First-principles data

## tetragonal SrNiSi₃ (space group I4mm, no. 107), (100)-oriented surface, 12.4 Å thin film
r²SCAN results
mean distance to the nearest neighbour: 2.466 Å
distance between the film's outermost nuclei: 10.70 Å
shortest distance between two atoms: 2.210 Å

## rhombohedral CuGePSe (space group R3m, no. 160), neutral P-on-Se antisite, supercell of 28 atoms
PBEsol results
density of states within about 0.4 eV of the Fermi level: 0.235 states/eV per atom

## Zr6NbMoC8 (space group C2/m), neutral C vacancy (site 2 of 4), 48-atom cell
PBEsol results
density of states within about 0.4 eV of the Fermi level: 0.250 states/eV per atom

## tetragonal LaPt₂ZnSi (space group P4/nmm, no. 129)
r²SCAN+SOC results
density of states within about 0.2 eV of the Fermi level: 0.673 states/eV per atom

## tetragonal BeHgGeSe₄ (space group I4̄, no. 82)
ωB97X results
calculated widest gap near the Fermi level: 5.887 eV
calculated gap between filled and empty levels: 5.887 eV

## Hf2Ti3Al2C3 (space group R-3m), Ta substituting for Ti (3-fold site), 1 in 12
SG4 results
remark: doubtful: it includes the strain energy of another functional's geometry
substitution energy: 0.0 eV

## hexagonal HfN (space group P6₃/mmc, no. 194), (101̄0)-oriented surface, 5.4 Å thin film
r²SCAN results
mean distance to the nearest neighbour: 2.174 Å
distance between the film's outermost nuclei: 3.997 Å
shortest distance between two atoms: 2.153 Å

## tetragonal Rb₄OBr₂ (space group I4/mmm, no. 139)
HSE06 results
lattice constant a: 5.482 Å
lattice constant c: 17.38 Å
density: 3.292 g/cm³
mean distance to the nearest neighbour: 2.941 Å
shortest distance between two atoms: 2.679 Å
experiment: a = 5.444, c = 17.25 Å (diffraction)

## tetragonal Rb₂SrCdAs₂ (space group P4̄m2, no. 115), Li substituting for Cd, 1/4 substitution
r²SCAN results
calculated widest gap near the Fermi level: 0.916 eV
calculated gap between filled and empty levels: 0.000 eV

## Ru3Ni2Cu (space group C2)
PET-OMat-S (machine-learned potential) results
bulk modulus: 222 GPa

## monoclinic Sc₄SnGeSe₂ (space group P2/m, no. 10)
PBEsol results
calculated band gap: 0.0 eV

## monoclinic Fe₂Pt₂Ni₇ (space group C2/m, no. 12)
PBEsol+DMFT results
calculated band gap: 0.0 eV